According to DFT (PBEsol), MnPdCa (Imma, No. 74) (remark: not the ground state) has a mean atomic volume of 18 Å³ per atom.

According to r2SCAN meta-GGA, Ir$_2$MgO$_6$ (P-42$_1$m, No. 113) has a calculated density of 8.664 g/cm3, an average nearest-neighbor distance of 1.932 Å, a lattice parameter along the a axis of 4.538 Å and a lattice parameter c of 9.397 Å.

At the DFT (PBEsol) level, SnIn$_7$Ba$_2$ (P-4m2, No. 115) (under uniaxial strain of -1% in the [110] direction) (remark: doubtful) shows a density of states within about 0.2 eV of the Fermi energy of 0.286 states/eV per atom.

At the DFT (PBEsol) level, YCrPd6 (P4/mmm) (remark: not the ground state) shows a Voigt–Reuss–Hill shear modulus of 62.63 GPa, a Young's modulus (Voigt–Reuss–Hill average) of 166.4 GPa, a single-crystal elastic constant C11 of 209.9 GPa, a single-crystal elastic constant C12 of 140.2 GPa, a single-crystal elastic constant C13 of 134.8 GPa and a single-crystal elastic constant C33 of 220.3 GPa.

At the OFR2 level, Zn$_4$Pd$_3$AgBa$_2$ (C222, No. 21) shows a density of states within about 0.2 eV of the Fermi energy of 0.496 states/eV per atom.

At the DFT (PBEsol) level, CuIr$_4$MnGe$_2$ (P4/mmm, No. 123) (remark: not the ground state; doubtful) shows a net spin moment of 0.0 μ_B/atom.

According to r2SCAN+rVV10, WS2 (P-6m2) (at 4.5 GPa) has a mean atomic volume of 18 Å³ per atom. Measurements on WS2 (R3m) at ambient pressure find a volume of 17.74 Å³/atom (diffraction).

According to HSE03, MnCr$_2$TiO$_8$ (Cm, No. 8) has a maximum atom-resolved spin moment of 2.634 μ_B.

According to DFT (PBEsol), GeSi$_7$C$_2$ (Imm2, No. 44) (+2.25% shear deformation between [010] and [001]) has a density of states within about 0.2 eV of the Fermi energy of 0.096 states/eV per atom, a total energy per atom referenced to zero strain of 2.485 meV atom⁻¹ and a stress in shear of 2.273 GPa.

According to BEEF-vdW, CrCu3 (Pm-3m) (remark: not the ground state; without LO-TO splitting) has a highest phonon wavenumber at q = 0 (without LO–TO splitting) of 241 cm^-1.

According to r2SCAN+SOC, SnTa$_3$ (Pm-3n, No. 223) has a mean atomic volume of 19 Å³ per atom. Measurements on it find a volume of 18.36 Å³/atom (diffraction).

According to r2SCAN+D3(BJ)-ATM, C12H8AuN5O3 (C2, #5) has a CBM effective mass of 3.78 m₀.

According to SevenNet-l3i5 (machine-learned potential), MoW$_2$Se$_4$Te$_2$ (P3m1, No. 156) (remark: doubtful: it includes the strain energy of another functional's geometry) has an E$_f$ of -0.4 eV/atom.

According to r2SCAN meta-GGA, Ag$_3$Pt$_4$Ir (P3m1, No. 156) ((0001)-plane biaxial strain: +1.5%) (remark: doubtful) has a maximum atom-resolved spin moment of 0.707 μ_B.

According to HSE06 hybrid DFT, Ti$_2$ZrAl$_4$O$_{12}$ (R-3, No. 148) (ε = +3% along [11-20], all other strain components zero) has a theoretical VBM–CBM gap of 4.6 eV.

According to HSE06 hybrid DFT, GaCo$_4$U (F-43m, No. 216) has a theoretical VBM–CBM gap of 0.0 eV.